HISS predicts that orthorhombic PrNi₂In in Pmma, orthorhombic has a calculated band gap of 0.0 eV.

HSE06 gives monoclinic Y₂SnGe in C2/m, monoclinic (superlattice with a 4 + 4 repeat) a calculated band gap of 0.0 eV.

TASK predicts that cubic Ca₃MgN in Pm3̄m, cubic has a calculated band gap of 0.0 eV.

r²SCAN predicts that monoclinic Mg₂Pd₃Au₃ in P2₁/m, monoclinic (superlattice with a 2 + 2 repeat) has a calculated band gap of 0.0 eV.

DD-r2SCANH predicts that rhombohedral NbSeSH in R3m, rhombohedral (superlattice with a 1 + 1 repeat) has a calculated band gap of 2.1 eV.

As measured, Zr2Co (I4/mcm) has a band gap of 0 eV (a metal, no gap). GGA-PBEsol gives tetragonal Zr₂Co in I4/mmm, tetragonal a calculated band gap of 0.0 eV.

HSE06 predicts that orthorhombic TiCu₅ in Cmmm, orthorhombic has a calculated band gap of 0.0 eV.

GFN1-xTB (tight binding) predicts that Nb2S3 in P21/m has a calculated band gap of 0.0 eV.

GGA-PBEsol predicts that Au8CuAgIn2 in Pmma (2 + 2 superlattice) has a calculated band gap of 0.0 eV.

Experiment gives SnSe2 (P-3m1) a band gap of 1.0 eV. HSE06+D3(BJ) predicts that 1T-SnSe2 in P-3m1 has a calculated band gap of 1.0 eV.

In the lab, LaOs2 (Fd-3m) shows a band gap of 0 eV (C15, a metal, no gap). HSE06 predicts that C15 LaOs₂ has a calculated band gap of 0.0 eV.

HSE06 predicts that tetragonal Ba₂MgZnN in P4/mmm, tetragonal has a calculated band gap of 0.0 eV.